Simulation summary

compound	space group	case	theory	mean atomic volume [Å³ per atom]	experiment
Sn₄Ge₂Se₃Te₃	No. 10	under 4 GPa	r2SCAN	26.2	-
MoSiC₂	No. 186	(0001) plane strained biaxially by +1%	SevenNet-l3i5 (machine-learned potential)	11.7	-
WS3	P4/nmm	-	LDA	27.0	-
Ge₂SSe	No. 166	-	PET-OMAD-S (machine-learned potential)	20.2	-
B-Ta₂O₅	-	under 2 GPa	PET-OMat-S (machine-learned potential)	12.2	Ta2O5 (Pmmm) at ambient pressure: volume = 12.73 Å³/atom (diffraction)
B20 MnSi	-	+1.2% uniaxial deformation along [110]	PBEsol	11.3	unstrained MnSi (P213): volume = 11.82 Å³/atom (diffraction)
Nb₄Zn₃Ga₆Si₃	No. 25	-	PBEsol	14.9	-
NbMoCSi	No. 25	-	MACE-MPA-0 (machine-learned potential)	13.3	-